DFT results

- anatase TiO2, under biaxial strain of -0.8% in the (100) plane: DFT-r2SCAN lattice parameter c 9.513 Å, crystal density 3.896 g/cm^3, average nearest-neighbor distance 1.929 Å, d_min(O–first shell) 1.922 Å, largest O–ligand distance in the first coordination shell 1.996 Å, strain component in the direction normal to (100) 0.645 % [experiment: unstrained TiO2 (anatase, I41/amd): a = 3.78, c = 9.52 Å, density 3.9 g/cm³ (theoretical density)]
- Ge3Si3N8 (space group #174), P = 15 GPa: MACE-MPA-0 (machine-learned potential) atomic volume 10.9 Å³ per atom
- Zn3InGaO6 (space group #160), under biaxial strain of +3.6% in the (0001) plane: DFT-PBEsol total energy per atom referenced to zero strain 21.92 meV per atom, mean in-plane normal stress in the tension-positive convention 7.891 GPa
- Be3ZnO3Se (space group Pm): SevenNet-0 (machine-learned potential) (remark: without LO-TO splitting) highest-frequency Γ mode without LO–TO splitting 810 cm^-1
- CdInAlO4 (space group #160), under biaxial strain of +0.8% in the (11-20) plane: MACE-MPA-0+D3(BJ) (machine-learned potential) total energy per atom referenced to zero strain 1.186 meV per atom, mean in-plane normal stress in the tension-positive convention 1.911 GPa
- Cu: DFT-PBEsol atomic volume 11.4 Å³ per atom [experiment: volume 11.81 Å³/atom (diffraction)]
- 15R-SiC: DFT (LDA) lattice constant a 3.067 Å, lattice parameter c 37.63 Å, crystal density 3.259 g/cm^3, average nearest-neighbor distance 1.878 Å, shortest Si nearest-neighbor distance 1.877 Å [experiment: a = 3.079 Å (15R), density 3.21 g/cm³ (15R)]
- Bi2Te3-type In2Te3: r2SCAN+D3(BJ) atomic volume 30.9 Å³ per atom [experiment: In2Te3 (F-43m): volume 35.18 Å³/atom (diffraction)]
- VO2 (space group #141): DFT-PBEsol formation energy -2.42 eV atom⁻¹ [experiment: V2O4 (P21/c): formation enthalpy -342 kcal/mol, or -2.47 eV/atom (298 K)]
- VMoN2 (space group #187), in the NbMoN2 lattice: DFT-PBEsol calculated Eg 0.00 eV
- In7GaAs8 (space group #25): DFT-PBE (remark: doubtful: it includes the strain energy of another functional's geometry) formation energy -0.25 eV atom⁻¹
- SnSiO4 (space group Cmmm), +6.75% shear strain between [100] and [010]: DFT-PBE calculated Eg 2.23 eV
- LiInS2 (space group Pna21): MACE-MPA-0 (machine-learned potential) atomic volume 23.6 Å³ per atom [experiment: volume 22.43 Å³/atom (diffraction)]
- TiPdSi2 (space group #26), under biaxial strain of +2% in the (010) plane: DFT-PBE lattice constant a 3.823 Å, unit-cell edge length b 9.971 Å, lattice parameter c 6.346 Å, crystal density 5.779 g/cm^3, average nearest-neighbor distance 2.478 Å, d_min(Si–first shell) 2.394 Å
- CrF2 (space group #14): DFT-r2SCAN electron band mass 2.52 m₀
- Ba2NdPaO6 (space group #225): DFT-r2SCAN magnetization M 0.30 μ_B/atom
- In4Se3S (space group P3m1), +1.2% biaxial strain in the (0001) plane: PBE+D3(BJ) strain component in the direction normal to (0001) -0.993 %
- Pd2As (space group #36), +1.5% (001) biaxial strain, out-of-plane dimension fixed: DFT-r2SCAN average DOS within approximately ±0.4 eV of the Fermi level 0.369 states/eV per atom, total energy per atom referenced to zero strain 5.091 meV per atom, mean in-plane normal stress in the tension-positive convention 3.459 GPa
- cubic HfO2 (space group #225): GW (G₀W₀@PBE) calculated Eg 5.33 eV [experiment: HfO2 (phase not stated): band gap 6.0 eV]
- rock-salt NaBr, under biaxial strain of -1.5% in the (111) plane: DFT-PBE (remark: without LO-TO splitting) highest-frequency Γ mode without LO–TO splitting 135 cm^-1 [experiment: NaBr (Fm-3m): highest zone-centre phonon 135 cm⁻¹ (film, far-infrared transmission)]
- PtSn2S6, isolated sheet: DFT-HSE06 electron affinity 4.61 eV
- Mg2SnSiO6 (space group #146): DFT-PBE calculated direct band gap 3.714 eV
- Ga4As3P (space group Pmm2): DFT-PBEsol calculated Eg 0.72 eV [experiment: Ga4As3P (alloy, F-43m): band gap 1.72 eV (film, photoluminescence)]
- In2AlN2As (space group #44): PET-MAD-S 1.6 (machine-learned potential) θD from the mean sound velocity 362.2 K
- TaSbSe5 (space group I4mm): DFT-PBE average DOS within approximately ±0.2 eV of the Fermi level 0.458 states/eV per atom
- BiP3Se2Te4 (space group #44): DFT-PBEsol atomic volume 24.3 Å³ per atom
- BiCl3, isolated sheet: DFT-HSE06 electron affinity 4.05 eV
- ZrSiC2 (space group #186), -3% (10-10) biaxial strain, out-of-plane dimension fixed: DFT-PBEsol average nearest-neighbor distance 1.912 Å, d_min(Si–first shell) 1.822 Å, largest Si–ligand distance in the first coordination shell 1.984 Å
- half-Heusler TiPtGe: DFT-HSE06 calculated direct band gap 2.661 eV
- Ca2HfMnBi4 (space group #115), under biaxial strain of +1.5% in the (001) plane: DFT-PBEsol atomic volume 27.3 Å³ per atom
- Fe2Se3O9 (space group #176), uniaxial [0001] strain of +1.5%: DFT-PBEsol (remark: not the ground state) maximum spin magnetic moment on a single atom 3.931 Bohr magnetons, total energy per atom referenced to zero strain 0.728 meV per atom, uniaxial stress σ (positive in tension) 1.321 GPa
- Sr2BN2Cl (space group #166): DFT-PBE frequency of the lowest Γ-point optical mode (negative values denote imaginary frequencies) 53.15 cm^-1